Computed values

r²SCAN+rVV10 gives PdBr4Cl2 [Immm] a volume of 28.5 Å³ per atom. LDA predicts that trigonal LiYMo3O8 [P3m1] has a volume of 11.1 Å³ per atom. r²SCAN+rVV10 gives anti-CdCl2-type dicesium oxide [R-3m] a volume of 31.9 Å³ per atom. In the lab, it shows a volume of 33.10 Å³/atom (diffraction). PBEsol gives La2SbTe [R-3m] a volume of 33.2 Å³ per atom. r²SCAN+rVV10 gives triclinic Rb3(NO2)Br2 [P1] a volume of 29.9 Å³ per atom. r2SCAN gives tetragonal SrCaTl14 [P4mm] a volume of 29.6 Å³ per atom. r2SCAN predicts that RbAlSn [P4/nmm] has a volume of 32.3 Å³ per atom. r2SCAN gives SrNb2O6 [R3] a volume of 13.8 Å³ per atom. Measurements on SrNb2O6 (P21/c) find a volume of 13.18 Å³/atom (diffraction). r2SCAN gives hexagonal LiF (lithium fluoride) [P63mc] a volume of 9.9 Å³ per atom. As measured, LiF (Fm-3m) has a volume of 8.17 Å³/atom (diffraction). optB86b-vdW gives cubic RhSbTe [P213] a volume of 22.3 Å³ per atom. rev-vdW-DF2 predicts that trigonal LiAlP2Se6 [P312] has a volume of 23.2 Å³ per atom. r²SCAN+rVV10 predicts that hexagonal RbSc4Se5 [P-6m2] has a volume of 22.7 Å³ per atom. optB86b-vdW gives monoclinic CaSeO3 (calcium selenite) [P21/m] a volume of 13.8 Å³ per atom. r²SCAN+rVV10 predicts that ZrSnO3 [Pnma] has a volume of 14.3 Å³ per atom. HSE06 predicts that RbCdP [P63/mmc] has a volume of 30.4 Å³ per atom. r2SCAN predicts that rhombohedral Cu3Se8 [R-3] has a volume of 20.6 Å³ per atom. r²SCAN+rVV10 predicts that orthorhombic KNaTe3 [Pmmn] has a volume of 33.1 Å³ per atom. r2SCAN predicts that orthorhombic Ca2Nb2O7 (calcium pyroniobate) [Pna21] has a volume of 12.9 Å³ per atom. When Ca2Nb2O7 (P21) is measured, the volume is 12.75 Å³/atom (diffraction). HSE06 gives orthorhombic SrAgAsO4 [Cmcm] a volume of 15.3 Å³ per atom. r2SCAN predicts that AlZrF7 [Cmme] has a volume of 11.4 Å³ per atom. r²SCAN+rVV10 gives rhombohedral Mn2SbBr [R-3m] a volume of 24.0 Å³ per atom. r²SCAN+rVV10 predicts that BaMgPb [P4/nmm] has a volume of 33.5 Å³ per atom. r2SCAN predicts that orthorhombic BaIn2Te4 [Cccm] has a volume of 39.0 Å³ per atom. r²SCANh predicts that tetragonal Be4P2Se [I-4m2] has a volume of 14.2 Å³ per atom.